Bi3SbTe6 (R3m); r2SCAN+rVV10; volume: 34.7 Å³/atom
VSrNaF6 (P2_12_12_1); r2SCAN+U; volume: 14.4 Å³/atom
cristobalite-type BAsO4 (I-4); r2SCAN; volume: 11.4 Å³/atom; vs experiment: volume 11.26 Å³/atom (diffraction)
WRh2O6 (P4_2/mnm); HSE06; volume: 10.7 Å³/atom
CuCd2InS4 (I-42m); r2SCAN+rVV10; volume: 22.9 Å³/atom
RhScSi (Pnma), no spin; r2SCAN; volume: 15.9 Å³/atom
Ir8YSr3 (P-4m2); r2SCAN; volume: 18.8 Å³/atom
HgLiPO4 (P-42_1m); r2SCANh; volume: 12.2 Å³/atom; vs experiment: volume 12.14 Å³/atom (293 K, diffraction)
PbZr3O (Cmcm); r2SCAN; volume: 18.7 Å³/atom
V2MgO6 (P-1); r2SCAN; volume: 11.2 Å³/atom; vs experiment: V2MgO6 (C2/m): volume 11.28 Å³/atom (diffraction)
Ni4MgO8 (R3m); r2SCAN+U; volume: 10.2 Å³/atom
SrO (P6_3/mmc); r2SCANh; volume: 20.2 Å³/atom; vs experiment: SrO (Fm-3m): volume 17.01 Å³/atom (diffraction)
cubic Al3Pu; r2SCAN; volume: 19.3 Å³/atom
PdNiSi2 (Pmc2_1); r2SCAN; volume: 13.3 Å³/atom
Y3N2 (R-3m); r2SCAN; volume: 18.5 Å³/atom
Ni3Fe5Y2B2 (P6mm); r2SCAN; volume: 12.9 Å³/atom